{"formula": "orthorhombic CuY₂KS₄", "sg": "Cmcm", "case": "ε_biax = -0.5% in the (001) plane", "xc": "DFT (PBEsol)", "electron band mass [mₑ]": 0.71}
{"formula": "wurtzite GaAs", "xc": "DFT (PBEsol)", "isotropic shear modulus μ (Hill approximation) [GPa]": 42.72, "isotropic Young's modulus in the Voigt–Reuss–Hill (VRH) scheme [GPa]": 106.4, "stiffness matrix element C11 [GPa]": 132.9, "stiffness matrix element C12 [GPa]": 45.29, "stiffness matrix element C13 [GPa]": 29.03, "observed": "GaAs (F-43m): shear modulus 46.6 GPa, Young's modulus 119 GPa (single crystal)"}
{"formula": "wurtzite HgTe", "sg": "P6₃mc", "xc": "SevenNet-l3i5 (machine-learned potential)", "bulk modulus K [GPa]": 33, "observed": "HgTe (zincblende, F-43m): bulk modulus 42.3 GPa"}
{"formula": "tetragonal Sn₂CaBaO₆", "sg": "P4/mmm", "xc": "HSE06@PBE", "calculated bandgap [eV]": 2.6}
{"formula": "TiN", "case": "under uniaxial strain of -3% in the [001] direction", "xc": "GFN1-xTB (tight binding)", "remark": "without LO-TO splitting", "maximum zone-center phonon frequency (no LO-TO splitting) [cm-1]": 366}
{"formula": "hexagonal ZrN", "sg": "P6₃/mmc", "xc": "DFT (PBE)", "density of states within about 0.2 eV of the Fermi energy [states/eV per atom]": 0.275, "Fermi velocity averaged over the Fermi surface [10⁵ m/s]": 4.580, "intraband plasma frequency ωp (isotropic average) [eV]": 5.074, "Drude ħω_p (ab-plane component) [eV]": 3.511, "Drude plasma frequency for light polarized along c [eV]": 7.251, "directionally averaged resistivity–mean free path product [10⁻¹⁶ Ω m²]": 12.81, "observed": "ZrN (Fm-3m): plasma energy 8.07 eV (film, 295 K, Drude-Lorentz fit to published optical spectra), plasma energy 8.08 eV (film, Drude-Lorentz fit to a published dielectric function), plasma energy 7.66 eV (film, 295 K, Drude-Lorentz fit to published optical spectra)"}
{"formula": "monoclinic ordered Ta₀.₄Nb₀.₆N", "sg": "C2/m", "xc": "PET-OMat-S (machine-learned potential)", "min. optical phonon freq. at Γ (imag. as negative) [cm-1]": -151.4}
{"formula": "trigonal ordered In₀.₇₅Ga₀.₂₅Se", "sg": "P3m1", "xc": "rev-vdW-DF2", "V/N [Å^3/atom]": 29}